| Compound | Symmetry | measured | Method | Result |
|---|---|---|---|---|
| cubic MgYCuGa | No. 216 | - | GGA-PBEsol | elastic stiffness constant C44 48.97 GPa; isotropically averaged Drude plasma energy 5.331 eV; orientationally averaged ρλ figure of merit 13.60 10⁻¹⁶ Ω m²; Hill-averaged Poisson ratio 0.283; v_L (polycrystal) 4.729 km/s; polycrystalline transverse sound velocity 2.599 km/s |
| cubic Nb₂TiMo | No. 216 | Nb2TiMo (alloy, Im-3m): Debye temperature = 322 K (calorimetric, T^3 term of low-temperature heat capacity) | r²SCAN | elastic stiffness constant C44 21.31 GPa; Hill-averaged Poisson ratio 0.416; v_L (polycrystal) 5.232 km/s; polycrystalline transverse sound velocity 1.983 km/s; elastic Debye temperature θ_D 260.9 K |
| La2Rh3Au | R-3m | - | MACE-MPA-0 (machine-learned potential) | elastic stiffness constant C44 24.00 GPa; Hill-averaged Poisson ratio 0.383; v_L (polycrystal) 3.774 km/s; polycrystalline transverse sound velocity 1.643 km/s; elastic Debye temperature θ_D 204.1 K |
| cubic Sr₆SnO₈ | No. 225 | - | GGA-PBEsol | elastic stiffness constant C44 50.02 GPa; Hill-averaged Poisson ratio 0.251; v_L (polycrystal) 5.738 km/s; polycrystalline transverse sound velocity 3.307 km/s; elastic Debye temperature θ_D 423.8 K |